Calculated properties

Calculations on Ge1 Pb1 (Imm2, #44) with HSEsol yield a cell volume per atom of 30 A^3/atom.
With r2SCAN, we obtain for As1 Ga1 N3 Sc3 (P3m1, #156) a cell volume per atom of 16 A^3/atom.
With r2SCAN+rVV10, we obtain for fluorite-type cobalt disilicide ((111)-plane biaxial strain: +1%) a cell volume per atom of 13 A^3/atom. When unstrained CoSi2 (Fm-3m) is measured, the volume is 12.87 Å³/atom (diffraction).
With HSE06, we obtain for Al1 As1 Ga3 Sb3 (P3m1, #156) (-3% [11-20] uniaxial strain) a cell volume per atom of 27 A^3/atom.
With PBEsol, we obtain for PrScPt2Zn (F222) a cell volume per atom of 20 A^3/atom.
With HSE06+D3(BJ), we obtain for Au1 Sc1 Te3 (Cmc21, #36) a cell volume per atom of 26 A^3/atom.
Calculations on spinel nickel germanate ((001)-plane biaxial strain: +1%) with HSE06 yield a cell volume per atom of 10 A^3/atom.
Calculations on α-Sr2VO4 ((001)-plane biaxial strain: +1%) with PBEsol yield a cell volume per atom of 13 A^3/atom. Experiment gives unstrained Sr2VO4 (I4/mmm) a volume of 13.22 Å³/atom (diffraction).
With LDA, we obtain for TaBrCl (P3m1) (remark: doubtful: the cells may be in different spin or electronic states, so their differences needn't come from the stated change) a cell volume per atom of 19 A^3/atom.
Calculations on 4H-silicon carbide (P63mc, #186) (external pressure of 7.5 GPa) with PBEsol yield a cell volume per atom of 10 A^3/atom. Measurements on SiC (R3m) at ambient pressure find a volume of 10.33 Å³/atom (diffraction).
With r2SCAN, we obtain for pyrite-type TiO2 (Pa-3) a cell volume per atom of 10 A^3/atom. In the lab, TiO2 (P42/mnm) shows a volume of 10.39 Å³/atom (300 K, diffraction).
With PET-OMat-S (machine-learned potential), we obtain for HgZnCdSe3 (Cc) a cell volume per atom of 28 A^3/atom.
Calculations on La1 P1 Rh1 (I41md, #109) with vdW-DF-cx yield a cell volume per atom of 20 A^3/atom.
With PBEsol, we obtain for Al1 Ga1 La6 Zn4 (I4/mmm, #139) a cell volume per atom of 25 A^3/atom.
Calculations on Au2 La1 Pt1 (I4/mmm, #139) with mBEEF yield a cell volume per atom of 20 A^3/atom.
With HSE06, we obtain for Au1 Na1 S3 (C2/c, #15) a cell volume per atom of 26 A^3/atom.
Calculations on P3 Sr1 (C2/m, #12) with N12 yield a cell volume per atom of 22 A^3/atom.
With PET-OMat-S (machine-learned potential), we obtain for B4 In1 N5 (Imm2, #44) (external pressure of 4.5 GPa) a cell volume per atom of 7 A^3/atom.
With r2SCAN+SOC, we obtain for InGa2Al3Sb6 (P3m1) a cell volume per atom of 30 A^3/atom.
With vdW-DF2, we obtain for Cl3 Ge1 H4 N1 (R3, #146) (external pressure of 2 GPa) a cell volume per atom of 17 A^3/atom.
With MACE-MPA-0 (machine-learned potential), we obtain for Al1 Co1 Ti1 (I4mm, #107) a cell volume per atom of 14 A^3/atom.
Calculations on Al3 Ir1 Ni1 Ru1 (P4mm, #99) with SevenNet-l3i5 (machine-learned potential) yield a cell volume per atom of 13 A^3/atom.
With GFN1-xTB (tight binding), we obtain for CuPt-ordered InAlP2 (R3m) (at 1 GPa) a cell volume per atom of 23 A^3/atom.
With revTPSS, we obtain for Cd4SSe3 (Pm) (-0.8% biaxial strain in the (001) plane) a cell volume per atom of 28 A^3/atom.
Calculations on SrPbO2 (P4mm) with r2SCAN+rVV10 yield a cell volume per atom of 17 A^3/atom.
Calculations on Pb4 Si3 Sn1 (Amm2, #38) with r2SCAN yield a cell volume per atom of 32 A^3/atom.
Calculations on Cs2SrMnBr6 (Fm-3m) with HSE06 yield a cell volume per atom of 37 A^3/atom.
Calculations on As1 Ga2 In1 Sb2 (P3m1, #156) ((10-10)-plane biaxial strain: -1.5%) with MACE-MPA-0 (machine-learned potential) yield a cell volume per atom of 29 A^3/atom.
Calculations on Co4 Sc1 Ti1 (F-43m, #216) with MS1 yield a cell volume per atom of 12 A^3/atom.
Calculations on K1 Na2 Se4 V1 (I-42m, #121) with WC yield a cell volume per atom of 29 A^3/atom.
Calculations on Mg4O3S (I-42m) (at 12 GPa) with r2SCAN yield a cell volume per atom of 12 A^3/atom.
Calculations on zinc-blende BP (F-43m) (-3.6% biaxial strain in the (111) plane) with PBEsol+D3(BJ) yield a cell volume per atom of 11 A^3/atom. As measured, unstrained BP (F-43m) has a volume of 11.68 Å³/atom (diffraction).